According to DFT-PBE, trigonal Ga2AlAs2Sb (P3m1) has a volume of 25.8 A^3/atom.

At the EAM (force field) level, NiAgAl2 (C2/m) (remark: doubtful: it relaxed to a cell whose proportions differ from the given one's by over 8%) shows a volume of 15.5 A^3/atom.

At the DFT (r2SCAN) level, KPb (P4/mmm) shows a volume of 34.7 A^3/atom. Measurements on KPb (I41/acd) find a volume of 39.21 Å³/atom (diffraction).

According to CHGNet 0.3.0 (machine-learned potential), cubic Ta (Im-3m) has a volume of 18.4 A^3/atom. In experiments on it, the volume is 18.06 Å³/atom (diffraction).

At the PBE+D3(BJ) level, tetragonal FeS (P4/nmm) shows a volume of 15.6 A^3/atom. In experiments on it, the volume is 17.03 Å³/atom (298 K, diffraction).

According to MACE-MPA-0 (machine-learned potential), cubic AlB3As4 (P-43m) has a volume of 16.0 A^3/atom.

According to DFT-PBE, tetragonal BaSrMoO4 (I4mm) has a volume of 15.0 A^3/atom.

At the PBE+D3(BJ) level, trigonal ordered InSe0.5S0.5 (P3m1) shows a volume of 27.7 A^3/atom.

According to DFT (r2SCAN), orthorhombic ZrW6 (Fmmm) has a volume of 16.6 A^3/atom.

At the DFT (r2SCAN) level, V2RhCoGe2 (Pmn21) shows a volume of 13.4 A^3/atom.

According to rev-vdW-DF2, rhombohedral GeBiSbS4 (R3m) has a volume of 23.7 A^3/atom.

According to PBE+D3(BJ), monoclinic ordered Bi2Se1.5Te1.5 (C2/m) has a volume of 31.0 A^3/atom.

At the EAM (force field) level, dhcp Cu shows a volume of 11.8 A^3/atom. Measurements on Cu (Fm-3m) find a volume of 11.60 Å³/atom (diffraction).

According to DFT-PBE, Cs3TeF (Pm-3m) has a volume of 41.4 A^3/atom.

According to PBE+D3(BJ), cubic ordered CsBr0.5Cl0.5 (Fm-3m) has a volume of 37.9 A^3/atom.

At the r2SCAN+D3(BJ)-ATM level, monoclinic ordered NbAs0.5P0.5 (Pc) shows a volume of 16.6 A^3/atom.

At the GFN1-xTB (tight binding) level, monoclinic NbWSe2S2 (Pm) shows a volume of 17.1 A^3/atom.

According to EAM (force field), tetragonal Ti2FeCo (P4/mmm) has a volume of 14.1 A^3/atom.

According to LDA+U, rhombohedral Ba3Mg2ZnB3O9F3 (R3) has a volume of 12.9 A^3/atom.

According to DFT-PBE, B2 RuTi (Pm-3m) has a volume of 14.6 A^3/atom. As measured, it has a volume of 14.47 Å³/atom (diffraction).

At the EAM (force field) level, tetragonal TaWMo10 (I4/mmm) shows a volume of 15.8 A^3/atom.

At the PET-OMat-S+D3(BJ) (machine-learned potential) level, monoclinic ordered Hf0.75Zr0.25S2 (P2/m) shows a volume of 21.6 A^3/atom.

According to DFT-PBEsol, tetragonal ordered Si0.5Ge2.5N4 (I-4) has a volume of 11.0 A^3/atom.

According to DFT-PBE, monoclinic IrCo4 (C2/m) has a volume of 11.7 A^3/atom.